DFT results

LaGaSe$_{2}$ (Pmn2$_{1}$), H$_{\mathrm{i}}$ (q = 0) defect, 32-atom cell / TM / calculated widest gap near the Fermi level: 1.086 eV / calculated gap between filled and empty levels: 0.000 eV
Mg$_{2}$Zn$_{3}$Se$_{3}$Te$_{2}$ (Cm), V$_{\mathrm{Zn}}$ (q = 0) defect (site 3 of 3), 30-atom cell / hybrid DFT (HSE06) / calculated widest gap near the Fermi level: 2.303 eV / largest spin moment on one atom: 0.012 μB
Ag$_{2}$Ga$_{2}$S$_{3}$Te (C2), Sn$_{\mathrm{Ga}}$ defect, 1 in 8 / hybrid DFT (HSE06) / calculated widest gap near the Fermi level: 0.958 eV / calculated gap between filled and empty levels: 0.000 eV
LiHZnCO$_{4}$ (Pmn2$_{1}$), S$_{\mathrm{O}}$ defect (site 3 of 4), 1 in 16 / DD-RSH-CAM / calculated widest gap near the Fermi level: 7.457 eV / calculated gap between filled and empty levels: 7.457 eV
Ti$_{2}$Cl$_{3}$Br$_{3}$ (P$\bar{6}$2m), Cl$_{\mathrm{i}}$ (q = 0) defect, 24-atom cell / r2SCAN+D3(BJ) / calculated widest gap near the Fermi level: 0.493 eV / calculated gap between filled and empty levels: 0.000 eV
Cd6SSe2Te3 (C222) / DD-r2SCANH / calculated widest gap near the Fermi level: 1.408 eV / calculated gap between filled and empty levels: 1.408 eV
Ba$_{2}$ZnBi$_{2}$ (C2/c), S$_{\mathrm{Bi}}$ defect, 1 in 12 / hybrid DFT (HSE06) / calculated widest gap near the Fermi level: 0.560 eV / calculated gap between filled and empty levels: 0.000 eV
Cd2Zn3SSe4 (C2), neutral Se vacancy (next to 1 Cd and 3 Zn), 40-atom cell / hybrid DFT (HSE06) / calculated widest gap near the Fermi level: 1.898 eV / calculated gap between filled and empty levels: 1.898 eV
Y2C3N6 (C2/m), As substituting for N (site 2 of 3), 8.33% As / DFT (PBEsol) / calculated widest gap near the Fermi level: 1.940 eV / calculated gap between filled and empty levels: 1.940 eV
TlMnSbI6 (P312), neutral Li interstitial, 27-atom cell / hybrid DFT (HSE06) / calculated widest gap near the Fermi level: 2.359 eV / calculated gap between filled and empty levels: 0.000 eV / net spin moment of the cell: 14 μB / largest spin moment on one atom: 4.691 μB
Ba2WO5 (Pnma), Sb substituting for W, 1 in 4 / DFT-LDA / calculated widest gap near the Fermi level: 2.622 eV / calculated gap between filled and empty levels: 0.000 eV [observed: undoped Ba2WO5 (Pnma): band gap 3.9 eV (powder, UV-vis diffuse reflectance)]
CaPb$_{4}$S$_{5}$ (I4/m), Ca$_{\mathrm{Pb}}$ (q = 0) defect, 40-atom cell / DFT-LDA / calculated widest gap near the Fermi level: 0.954 eV / calculated gap between filled and empty levels: 0.954 eV